{"formula": "ordered W0.5Mo0.5Se2", "sg": "P-6m2", "case": "(0001) in-plane biaxial strain of +2.25%", "xc": "GFN1-xTB (tight binding)", "remark": "without LO-TO splitting", "highest optical phonon frequency at Γ [cm-1]": 295}
{"formula": "Sm2Cr7C3", "sg": "Cmmm", "xc": "DFT (PBE)", "cell length a [Å]": 5.380, "lattice parameter b [Å]": 8.869, "lattice parameter c [Å]": 12.74}
{"formula": "CrPt2CoO4", "sg": "C2/m", "xc": "SevenNet-0 (machine-learned potential)", "remark": "doubtful: it relaxed to a cell whose proportions differ from the given one's by over 8%; without LO-TO splitting", "highest optical phonon frequency at Γ [cm-1]": 654}
{"formula": "Na4AuBiS4", "sg": "C2/m", "xc": "DFT (PBEsol)", "theoretical band gap [eV]": 0.00}
{"formula": "MnFe2Ni9", "sg": "P-3m1", "case": "(0001) in-plane biaxial strain of +4.5%", "xc": "MEAM (force field)", "strain energy per atom [meV/atom]": 40.54, "mean in-plane normal stress in the tension-positive convention [GPa]": 11.48}
{"formula": "NiFe", "sg": "Pm-3m", "xc": "DFT (PBE)", "enthalpy of formation [eV atom⁻¹]": 0.08}
{"formula": "rhombohedral BiAlO3", "case": "at 5 GPa", "observed": "BiAlO3 (R3c) at ambient pressure: a = 5.375, c = 13.391 Å (powder); BiAlO3 (perovskite, R3c) at ambient pressure: density = 8.201 g/cm³ (from unit-cell volume)", "xc": "DFT (PBEsol)", "cell length a [Å]": 5.327, "lattice parameter c [Å]": 13.09, "density [g/cc]": 8.795, "mean nearest-neighbor separation [Å]": 1.969, "shortest Al–X distance (X in the first shell) [Å]": 1.874, "longest Al bond length in the first coordination shell [Å]": 1.941}
{"formula": "ordered AlP0.75As0.25", "sg": "Amm2", "xc": "GFN1-xTB (tight binding)", "cell volume per atom [Å3/atom]": 21.4}
{"formula": "TiTaNbCo9", "sg": "P4mm", "case": "+1.6% biaxial strain in the (100) plane, other dimensions held", "xc": "DFT (PBE)", "mean nearest-neighbor separation [Å]": 2.564, "shortest Ta–X distance (X in the first shell) [Å]": 2.576, "longest Ta bond length in the first coordination shell [Å]": 2.616}
{"formula": "AuAg", "sg": "Imma", "observed": "Ag0.5Au0.5 (alloy, Fm-3m): formation enthalpy = -0.95 kcal/mol (solid solution)", "xc": "DFT (r2SCAN)", "remark": "doubtful: it includes the strain energy of another functional's geometry", "enthalpy of formation [eV atom⁻¹]": -0.06}
{"formula": "wurtzite InSb", "sg": "P63mc", "case": "(11-20) in-plane biaxial strain of +0.5%", "observed": "unstrained InSb (F-43m): volume = 34.12 Å³/atom (diffraction)", "xc": "DFT (PBE)", "cell volume per atom [Å3/atom]": 36.8}
{"formula": "HfZrP2Br2", "case": "two-dimensional structure, at the lattice parameters of HfZrAs2Br2", "xc": "DFT (PBE)", "mean nearest-neighbor separation [Å]": 2.626, "vertical distance between the top and bottom atoms [Å]": 3.593, "average nearest-neighbor distance at the 3-coordinate P site [Å]": 2.567}
{"formula": "GaP", "sg": "R-3m", "case": "+1% biaxial strain in the (11-20) plane", "observed": "unstrained GaP (zincblende, F-43m): electron mass = 0.35 m_e", "xc": "revPBE+D3(BJ)", "remark": "doubtful", "electron band mass [m_0]": 0.27}
{"formula": "La2FeSiO6", "sg": "P4/mmm", "xc": "MACE-MPA-0 (machine-learned potential)", "c44 [GPa]": 43.47, "ν_H": 0.338, "polycrystalline longitudinal elastic wave velocity v_l [km s⁻¹]": 6.230, "transverse sound velocity v_t of the polycrystalline aggregate [km s⁻¹]": 3.083, "θ_D^el [K]": 455.4}
{"formula": "Cd4SSeTe2", "sg": "P3m1", "case": "ordered, space group P3m1, 20% unlike pairs", "xc": "Stillinger-Weber (force field)", "cell volume per atom [Å3/atom]": 29.9}
{"formula": "rock salt CrN", "observed": "ordered moment = 2.4 μB (for Cr, in the orthorhombic phase below the Néel point, by neutron diffraction)", "xc": "revPBE", "remark": "not the ground state", "electronic density of states near the Fermi level (within about 0.2 eV) [states/eV per atom]": 1.154, "mean Fermi velocity ⟨v_F⟩ [10⁵ m/s]": 2.235, "electron spin polarization in an energy window around E_F [%]": 71.05, "maximum atom-resolved spin moment [μB]": 2.200}
{"formula": "AuSbF4", "sg": "Cmmm", "xc": "optB88-vdW", "cell volume per atom [Å3/atom]": 18.6}
{"formula": "LaPt5", "sg": "P6/mmm", "case": "+0.8% uniaxial deformation along [1-100]", "observed": "unstrained LaPt5 (P6/mmm): volume = 18.42 Å³/atom (diffraction)", "xc": "optB88-vdW", "cell volume per atom [Å3/atom]": 19.3}
{"formula": "ZrNbB4", "sg": "P6/mmm", "xc": "PET-OMAD-S (machine-learned potential)", "cell volume per atom [Å3/atom]": 9.5}
{"formula": "ordered Si0.5Ge0.5", "sg": "P-6m2", "case": "-1.6% uniaxial deformation along [11-20]", "xc": "GFN1-xTB (tight binding)", "cell volume per atom [Å3/atom]": 22.8}
{"formula": "CSiO4", "sg": "I41md", "case": "under uniaxial strain of +2.4% in the [110] direction, other dimensions fixed", "xc": "DFT (PBEsol)", "electron band mass [m_0]": 0.46}
{"formula": "KLaHf2O6", "sg": "Amm2", "case": "initial space group Cm", "xc": "DFT (PBE)", "theoretical band gap [eV]": 3.54}
{"formula": "Eu2YCo", "sg": "Pnma", "xc": "PBE+U", "maximum atom-resolved spin moment [μB]": 6.800}
{"formula": "Ba3SnS4", "sg": "Pm-3m", "xc": "optB88-vdW", "cell volume per atom [Å3/atom]": 32.0}